First-principles data

With r2SCAN+rVV10, we obtain for CrTiCN (Pmmm) (+2.4% biaxial strain in the (001) plane) a net spin moment of 0.0 μB per atom.
Calculations on WPtS4 (P2/m, No. 10) (pressure: 6 GPa) with DFT (PBE) yield a V/N of 18 Å3/atom.
Calculations on zinc blende SnGe (pressure: 4 GPa) with GFN1-xTB (tight binding) yield a bulk elastic modulus of 83 GPa.
With DFT-LDA, we obtain for B2 FeAl (-1.2% isotropic strain within the (001) plane) a V/N of 11 Å3/atom. Experiment gives unstrained FeAl (Pm-3m) a volume of 12.32 Å³/atom (diffraction).
Calculations on a 2D sheet of NiTa2S4 with DFT (PBEsol) yield an electronic density of states near the Fermi level (within about 0.2 eV) of 0.534 states/eV per atom.
Calculations on W3Re (R-3m, No. 166) with DFT (PBE) yield an electronic density of states near the Fermi level (within about 0.2 eV) of 0.716 states/eV per atom and a Fermi velocity averaged over the Fermi surface of 6.383 10⁵ m/s.
Calculations on VTaO4 (I41md, No. 109) (-2% isotropic strain within the (001) plane) with DFT (PBEsol) yield a net spin moment of 0.3 μB per atom.
With DFT (PBEsol), we obtain for Cu3In4 (I4/mmm, No. 139) a formation enthalpy of 0.1 eV per atom.